{"formula": "AlInMg5", "sg": "P4/mmm", "xc": "SCAN+rVV10", "formation energy [eV/atom]": 0.00}
{"formula": "RbMgBi", "sg": "P4/nmm", "case": "-1.5% biaxial strain in the (110) plane", "xc": "r2SCAN", "energy relative to the unstrained cell [meV/atom]": 2.415, "mean in-plane stress, positive in tension [GPa]": -0.745}
{"formula": "Co2HfSi2", "sg": "I4/mmm", "case": "+2% biaxial strain in the (110) plane, other dimensions held", "xc": "HSE06", "computed band gap [eV]": 0.00}
{"formula": "CaMg2Au2", "sg": "I4/mmm", "xc": "rMS-RPBEl", "formation energy [eV/atom]": -0.64}
{"formula": "SnCuF6", "sg": "P-1", "xc": "HSE06", "largest spin moment on one atom [μB]": 0.868}
{"formula": "BaSeSO6", "sg": "R3", "case": "+1.6% biaxial (0001) strain at constant perpendicular cell length", "xc": "r2SCAN+rVV10", "computed band gap [eV]": 4.50}
{"formula": "MgCa2BaO", "sg": "P4/mmm", "xc": "HSE06", "elastic constant C33 [GPa]": 61.06, "elastic constant C44 [GPa]": 28.20, "Poisson's ratio (Hill average)": 0.234, "longitudinal speed of sound in a polycrystal [km/s]": 4.548, "transverse speed of sound in a polycrystal [km/s]": 2.680, "elastic Debye temperature [K]": 291.2}
{"formula": "La2Cr4SiGe3C2", "sg": "I4mm", "xc": "PBEsol", "net magnetic moment [μB/atom]": 0.14}
{"formula": "TaCuPtPd", "sg": "I-4m2", "xc": "HISS", "computed band gap [eV]": 0.00}
{"formula": "Ca4PNBr2", "sg": "P2/m", "xc": "PET-OMAD-S (machine-learned potential)", "remark": "without LO-TO splitting", "highest zone-center phonon frequency [cm-1]": 365}
{"formula": "MoPt2Al", "sg": "P4/mmm", "xc": "EAM (force field)", "volume [Å³/atom]": 15.4}
{"formula": "NiCoCu10", "sg": "I4/mmm", "case": "fixed Ir10CoNi cell", "xc": "r2SCAN", "density of states within about 0.4 eV of the Fermi level [states/eV per atom]": 0.470, "spin polarisation near the Fermi level [%]": -30.43, "largest spin moment on one atom [μB]": 2.231}
{"formula": "BaIrSnO6", "sg": "P312", "xc": "HSEsol", "remark": "not the ground state; without LO-TO splitting", "highest zone-center phonon frequency [cm-1]": 746}
{"formula": "RhLaSi", "sg": "P4/nmm", "xc": "r2SCAN", "remark": "doubtful: it relaxed to a cell whose proportions differ from the given one's by over 8%; without LO-TO splitting", "highest zone-center phonon frequency [cm-1]": 332}
{"formula": "Lu2AsBi", "sg": "R-3m", "case": "ε_biax = -1.2% in the (0001) plane", "xc": "PBEsol", "density of states within about 0.2 eV of the Fermi level [states/eV per atom]": 0.219, "mean Fermi velocity [10⁵ m/s]": 6.790, "energy relative to the unstrained cell [meV/atom]": 2.571, "mean in-plane stress, positive in tension [GPa]": -1.289}
{"formula": "RbLiCdO2", "sg": "P3m1", "xc": "PBEsol", "remark": "doubtful", "static dielectric constant": 11.4}
{"formula": "tetragonal LaVO4", "sg": "I41/amd", "case": "at 3 GPa", "xc": "r2SCAN", "change in volume [%]": -2.461}
{"formula": "Zr3NbC4", "sg": "Pmmm", "case": "fixed NbTi3C4 cell", "xc": "PBEsol", "density of states within about 0.2 eV of the Fermi level [states/eV per atom]": 0.235}
{"formula": "Li2PbGeS3Se", "sg": "Cm", "xc": "r2SCAN", "lattice constant a [Å]": 8.008, "lattice constant b [Å]": 9.244, "lattice constant c [Å]": 6.136, "density [g/cm³]": 4.465, "mean distance to the nearest neighbour [Å]": 2.376, "β of the conventional cell [°]": 129.9}
{"formula": "SrCaS2", "sg": "R-3m", "xc": "PBEsol", "elastic constant C13 [GPa]": 37.52, "elastic constant C33 [GPa]": 97.44, "elastic constant C44 [GPa]": 46.12, "Poisson's ratio (Hill average)": 0.230, "longitudinal speed of sound in a polycrystal [km/s]": 5.735, "transverse speed of sound in a polycrystal [km/s]": 3.395}
{"formula": "Cs2P2SO5", "sg": "Imm2", "xc": "r2SCAN", "lowest optical phonon at the zone centre (negative if imaginary) [cm⁻¹]": -37.12, "mean electronic relative permittivity": 2.316, "long-wavelength refractive index (mean over directions)": 1.522}
{"formula": "VWS3Se", "sg": "P3m1", "xc": "rVV10", "lowest optical phonon at the zone centre (negative if imaginary) [cm⁻¹]": 24.02}
{"formula": "IrCrTe", "sg": "Cmcm", "xc": "HSE06+D3(BJ)", "formation energy [eV/atom]": 0.08}
{"formula": "ε-FeSi-type NiSi", "case": "ε_biax = -2% in the (001) plane", "xc": "HSE06", "volume [Å³/atom]": 11.0, "experiment": "unstrained NiSi (Pnma): volume = 12.10 Å³/atom (diffraction)"}